DFT results

With SevenNet-0 (machine-learned potential), we obtain for Mn substituting for Ni in Y2NiN2 (space group I4/mmm) (1 in 5) a substitution energy of 0.44 eV. With SOGGA, we obtain for Fe incorporated on the Cu sublattice in CoAg2Cu (space group Pmm2) (1 of 8 replaced) (remark: doubtful: it includes the strain energy of another functional's geometry) a substitution energy of 0.39 eV. Calculations on the (10-10) surface of CdSn3Se4 (space group R-3m) (film thickness 4.8 Å) with r2SCAN (remark: doubtful: the cells may differ in a second way, such as a distortion that only some of them made, so their differences needn't come from the stated change) yield a theoretical band gap of 0.58 eV. With PBEsol, we obtain for Pt substituting for Fe (site 2 of 4) in MnFe4PdNi4 (space group P4mm) (25% Pt) (remark: doubtful) a net spin moment of the cell of 14.47 μB. Calculations on Ca3Cu2Zn2P4 (space group P-3m1) with r2SCAN yield a lattice constant a of 4.014 Å and a lattice constant c of 14.67 Å. In the lab, it shows a = 4.034, c = 14.604 Å (diffraction). With r2SCAN, we obtain for a neutral Au-on-Sr antisite in SrAuF4 (space group I4/mcm) (24-atom cell) a density of states within about 0.4 eV of the Fermi level of 0.438 states/eV per atom. With HSE06, we obtain for the (110) surface of CaMgF4 (space group C2/c) (film thickness 9.6 Å) a theoretical smallest direct gap of 7.911 eV. Calculations on the (001) surface of Pd4Au3Sn2 (space group C2/m) (film thickness 8.4 Å) with optPBE-vdW yield a work function of 5.13 eV.